At the HSE06 hybrid DFT level, Ba3Mg3Sb2AsH3 (R3) shows a density of 4.540 g/cm³, a mean distance to the nearest neighbour of 2.321 Å, a lattice constant a of 8.078 Å, a lattice constant c of 15.65 Å and a mean distance from the Sb site to its 3 nearest neighbours of 2.805 Å.
According to DFT (PBEsol), InGa5N6 (P3m1) has a calculated band gap of 0.79 eV.
According to AM05, tetragonal Mg3Sc2Rh (P4/mmm, tetragonal) has a formation energy of -0.35 eV/atom.
At the SCAN+rVV10 level, zinc blende cadmium(II) sulfide (F-43m, cubic) shows a volume of 24.9 Å³/atom. As measured, CdS (F-43m) has a volume of 24.81 Å³/atom (diffraction).